At the vdW-DF-C09 level, trigonal WMo3S7Se (P3m1) (-1% equibiaxial strain in (0001)) shows an average electron effective mass of 0.60 m_0.
At the PBE+U level, rhombohedral GdCo3Ga9 (R32) shows a unit-cell parameter a of 7.253 Å and a cell parameter along the c axis of 27.92 Å.
Experiment gives Ni0.5Pt0.5 (alloy, Fm-3m) a saturation moment per atom of 0.22 μB (average moment per atom). According to GGA-PBEsol, hexagonal NiPt (P-6m2) has a magnetic moment of 0.54 μB/atom.
According to GW (G₀W₀@PBE), CdI2-type MgI2 (P-3m1) has a computed VBM–CBM gap of 5.03 eV.
According to GGA-PBEsol, monoclinic CdSn2Se2Te (C2/c) (56% unlike-species pairs, C2 ordering) has a mass density of 6.590 g/cm^3, an avg. NN distance r_NN of 2.888 Å, a unit-cell parameter a of 7.390 Å, a cell length b of 12.49 Å, a cell parameter along the c axis of 7.386 Å and a lattice parameter β (conventional cell) of 110.1 deg.
At the GW (G₀W₀@PBE) level, rhombohedral Ti2Pt2AlP (R3m) shows a computed minimum direct energy gap of 0.908 eV.
According to GGA-PBE, NbPtSe4 (P2/m) has a density of states within about 0.2 eV of the Fermi energy of 0.564 states/eV per atom.
At the PBEsol+D3(BJ) level, triclinic Na6AsPS4Se4 (P1) (+1% equibiaxial strain in (001)) shows a computed VBM–CBM gap of 1.00 eV.
At the GFN1-xTB (tight binding) level, monoclinic GeSi2N4 (P2_1/m) (under 5 GPa) shows a mean atomic volume of 11.5 A^3/atom.
According to PET-OMat-S+D3(BJ) (machine-learned potential), tetragonal Sc4InN5 (I4/mmm) (+2% [110] uniaxial strain) has an E(ε) − E(0) of 4.397 meV atom⁻¹ and a uniaxial stress (+ tensile, − compressive) of 5.898 GPa.
According to r2SCAN+D3(BJ), AuGaS2 (P3m1) has a mean atomic volume of 22.1 A^3/atom.
According to LDA, rhombohedral Ga5AlN6 (R3) (-2.4% equibiaxial strain in (0001)) has a direction-averaged hole mass m_h (harmonic mean) of 0.533 m_0.
At the MACE-MPA-0 (machine-learned potential) level, tetragonal Hg2Sn2SeTe3 (P4/mmm) shows a C44 of 11.22 GPa.
As measured, NbN (hexagonal) has a formation enthalpy of -56.8 kcal/mol. According to AM05, WC-type NbN (P-6m2) has a formation enthalpy of -1.47 eV/atom.
According to r2SCAN+rVV10, α-B6O (-1.6% [1-100] uniaxial strain) has an average electron effective mass of 0.32 m_0.
According to GGA-PBE, monoclinic InAl3N2P2 (Pm) has an incompressibility of 110 GPa.